## SnLi$_{7}$ (space group Im$\bar{3}$m)
PBE results
V/N: 18.7 A^3/atom

## NiYLaO$_{4}$ (space group Cmc2$_{1}$)
r²SCAN+U results
V/N: 13.0 A^3/atom

## InMgBa (space group Pnma)
PBE results
V/N: 33.8 A^3/atom

## FLiBe (Li$_{2}$BeF$_{4}$) (space group Cmcm)
r2SCAN results
V/N: 9.4 A^3/atom
observed: Li2BeF4 (R-3): volume = 10.82 Å³/atom (diffraction)

## barium cerate (BaCeO$_{3}$) (space group Cmcm)
r2SCAN results
V/N: 17.1 A^3/atom
observed: BaCeO3 (Pnma): volume = 17.02 Å³/atom (298 K, diffraction)

## iron vanadate (FeVO$_{4}$) (space group C222$_{1}$)
r²SCAN+U results
V/N: 21.0 A^3/atom
observed: FeVO4 (Cmcm): volume = 11.86 Å³/atom (diffraction)

## MoGaO$_{3}$ (space group R$\bar{3}$)
r²SCAN+U+rVV10 results
V/N: 10.7 A^3/atom

## AlCu (space group P2$_{1}$3)
r2SCAN results
V/N: 13.3 A^3/atom
observed: AlCu (C2/m): volume = 14.03 Å³/atom (diffraction)

## Rh$_{2}$Mg$_{7}$Gd (space group P2/m)
r2SCAN results
V/N: 20.4 A^3/atom

## ReTiLaNaO$_{6}$ (space group P2$_{1}$)
HSE06 results
V/N: 11.9 A^3/atom

## InNi$_{4}$Zr (space group F$\bar{4}$3m)
r2SCAN results
V/N: 13.5 A^3/atom

## TlLiSe$_{2}$ (space group I$\bar{4}$2d)
r2SCAN results
V/N: 27.3 A^3/atom

## CrBiO$_{4}$ (space group I4$_{1}$/amd)
r2SCAN results
V/N: 14.1 A^3/atom

## BiBaO$_{2}$Cl (space group P$\bar{4}$m2)
r²SCAN+rVV10 results
V/N: 21.7 A^3/atom

## NaMnCl3 (space group R-3)
PBE results
V/N: 24.0 A^3/atom
observed: volume = 23.36 Å³/atom (diffraction)

## InCuCs$_{2}$Cl$_{6}$ (space group P$\bar{3}$m1)
r²SCAN+rVV10 results
V/N: 27.5 A^3/atom